Simulation summary

Crystal  Space group  Case  Method  Remark  Result  lab value
Ba2O6TiZr  P4/mmm  -  DFT-r2SCAN  -  unit-cell edge length a 5.784 Å; cell length c 4.127 Å; mass per unit volume 6.130 g cm⁻³; mean NN distance 2.187 Å; d_min(Ti–first shell) 1.980 Å; distance from titanium to the furthest atom in its first coordination sphere 2.063 Å  -
rutile HfO2  P42/mnm  -  DFT-PBE  -  unit-cell edge length a 4.860 Å; cell length c 3.224 Å; mass per unit volume 9.181 g cm⁻³; mean NN distance 2.095 Å; d_min(Hf–first shell) 2.095 Å; distance from hafnium to the furthest atom in its first coordination sphere 2.098 Å  HfO2 (phase not stated): density = 10.1 g/cm³
KLaO6Ru2  P4/mmm  -  DFT-PBE  -  unit-cell edge length a 4.002 Å; cell length c 7.716 Å; mass per unit volume 6.399 g cm⁻³; mean NN distance 2.115 Å  -
ordered CuS0.5Se0.5  P3m1  pressure: 10 GPa  DFT-PBE  -  unit-cell edge length a 3.759 Å; cell length c 16.49 Å; mass per unit volume 5.879 g cm⁻³; mean NN distance 2.234 Å  -
Bi5GaIn5Sb  Pmm2  -  PBE+D3(BJ)  -  unit-cell edge length a 4.875 Å; unit cell dimension b 4.876 Å; cell length c 14.38 Å; mass per unit volume 8.793 g cm⁻³; mean NN distance 3.086 Å; d_min(Bi–first shell) 3.062 Å  -
O3P2  Pccn  -  DFT-PBEsol  doubtful  unit-cell edge length a 4.584 Å; unit cell dimension b 13.10 Å  -
CrN2Zr  P-6m2  -  DFT-PBE  -  unit-cell edge length a 3.064 Å; cell length c 5.211 Å  -
Al2Mo  Fm-3m  -  DFT-PBE  -  unit-cell edge length a 6.088 Å; mass per unit volume 4.414 g cm⁻³; mean NN distance 2.636 Å  -
BNaSe2  Cm  pressure: 5 GPa  DFT-PBEsol  -  unit-cell edge length a 8.030 Å; unit cell dimension b 3.258 Å; cell length c 6.229 Å; mass per unit volume 4.144 g cm⁻³; mean NN distance 2.118 Å; mean distance between the sodium site and the 7 closest atoms 2.880 Å  -
anhydrite (CaO4S)  Cmcm  +0.8% uniaxial strain parallel to [100]  DFT-r2SCAN  -  unit-cell edge length a 7.054 Å; unit cell dimension b 6.197 Å; cell length c 7.007 Å; mass per unit volume 2.952 g cm⁻³; mean NN distance 1.621 Å; d_min(S–first shell) 1.475 Å  CaO4S (Cmcm): a = 6.992, b = 6.24, c = 6.999 Å (diffraction, on the paper's own axes); unstrained CaO4S (anhydrite, Cmcm): density = 2.98 g/cm³ (specific gravity)
Al4Ni3  R-3m  -  DFT-PBEsol  -  unit-cell edge length a 2.739 Å; cell length c 42.02 Å; mass per unit volume 5.184 g cm⁻³; mean NN distance 2.429 Å; d_min(Ni–first shell) 2.417 Å; distance from nickel to the furthest atom in its first coordination sphere 2.739 Å  -
CaGaN  P4/nmm  +1.6% biaxial strain in the (001) plane  DFT-PBEsol  -  unit-cell edge length a 3.595 Å; cell length c 7.424 Å; mass per unit volume 4.285 g cm⁻³; mean NN distance 2.018 Å; d_min(N–first shell) 1.842 Å; distance from nitrogen to the furthest atom in its first coordination sphere 1.842 Å  unstrained CaGaN (Z phase, filled θ-CuTi type, P4/nmm): a = 3.57, c = 7.558 Å; unstrained CaGaN (phase not stated): density = 4.268 g/cm³ (tetragonal, X-ray density)
Sr2HfTiO6  P4mm  +4.5% biaxial strain in the (001) plane  DFT-PBEsol  -  unit-cell edge length a 5.878 Å; cell length c 3.983 Å; mass per unit volume 6.005 g cm⁻³; mean NN distance 2.120 Å; d_min(Sr–first shell) 2.751 Å; distance from strontium to the furthest atom in its first coordination sphere 3.013 Å  -
wurtzite AlN  P63mc  +1.5% uniaxial strain along [11-20]  DFT-PBEsol  -  unit-cell edge length a 3.115 Å; cell length c 4.967 Å; mass per unit volume 3.231 g cm⁻³; mean NN distance 1.893 Å; d_min(Al–first shell) 1.893 Å; distance from aluminum to the furthest atom in its first coordination sphere 1.905 Å  unstrained AlN (P63mc): density = 3.3 g/cm³ (ceramic, 99% purity); unstrained AlN (wurtzite, P63mc): a = 3.11, c = 4.98 Å (298 K, ultrafine powder, X-ray diffraction)
Ge3N4  I-43d  -  DFT-PBEsol  -  unit-cell edge length a 6.813 Å; mass per unit volume 5.753 g cm⁻³; mean NN distance 1.849 Å; shortest interatomic distance involving Ge 1.849 Å  Ge3N4 (phase not stated): density = 5.25 g/cm³ (300 K)
GaMgO4Sc  R3m  +1% uniaxial strain parallel to [0001]  DFT-PBEsol  -  unit-cell edge length a 3.290 Å; cell length c 25.30 Å; mass per unit volume 4.265 g cm⁻³; mean NN distance 1.973 Å; d_min(O–first shell) 1.900 Å; distance from oxygen to the furthest atom in its first coordination sphere 2.155 Å  -
Co2HfSi2  I4/mmm  +2.4% uniaxial strain parallel to [001]  DFT-PBEsol  -  unit-cell edge length a 3.665 Å; cell length c 9.750 Å; mass per unit volume 8.940 g cm⁻³; mean NN distance 2.349 Å; d_min(Si–first shell) 2.224 Å; distance from silicon to the furthest atom in its first coordination sphere 2.354 Å  -
CuFeY  Imma  (001) biaxial strain, ε = -2%  DFT-PBE  -  unit-cell edge length a 4.969 Å; unit cell dimension b 5.063 Å; cell length c 7.708 Å; mass per unit volume 7.134 g cm⁻³; mean NN distance 2.653 Å; d_min(Y–first shell) 2.944 Å  -
FeMnP2Te6  -  isolated sheet  DFT-PBE  doubtful  unit-cell edge length a 6.829 Å; mean NN distance 2.522 Å; separation of the outermost nuclei along the surface normal 3.152 Å  -
Se4SnZr  Cmmm  pressure: 4.5 GPa  DFT-r2SCAN  -  unit-cell edge length a 8.821 Å; unit cell dimension b 8.927 Å; cell length c 3.881 Å; mass per unit volume 5.714 g cm⁻³; mean NN distance 2.618 Å; d_min(Se–first shell) 2.617 Å  -
CSi  P3m1  -  DFT-PBEsol  -  unit-cell edge length a 3.086 Å; cell length c 12.62 Å; mass per unit volume 3.199 g cm⁻³; mean NN distance 1.889 Å  CSi (6H, P63mc): density = 3.22 g/cm³ (ceramic, 298 K, hot-pressed CSi-N grade, minor sintering additives, about 0.6 wt% O)
Cu2FeSiTe4  Fmm2  (001) biaxial strain, ε = -0.8%  DFT-PBEsol  -  unit-cell edge length a 8.243 Å; unit cell dimension b 8.268 Å; cell length c 11.82 Å; mass per unit volume 5.947 g cm⁻³; mean NN distance 2.531 Å; d_min(Cu–first shell) 2.523 Å  -
delafossite CuO2Sc  R-3m  pressure: 6 GPa  DFT-PBEsol  -  unit-cell edge length a 3.151 Å; cell length c 16.91 Å; mass per unit volume 4.813 g cm⁻³; mean NN distance 1.872 Å; d_min(Cu–first shell) 1.801 Å; distance from copper to the furthest atom in its first coordination sphere 1.801 Å  CuO2Sc (3-layer polytype, R-3m) at ambient pressure: a = 3.223, c = 17.071 Å (powder X-ray diffraction)
CN2Ta3  Imm2  Imm2 configuration, 50% heteroatomic pairs  DFT-PBEsol  -  unit-cell edge length a 2.961 Å; unit cell dimension b 5.722 Å; cell length c 15.37 Å; mass per unit volume 14.87 g cm⁻³; mean NN distance 2.215 Å  -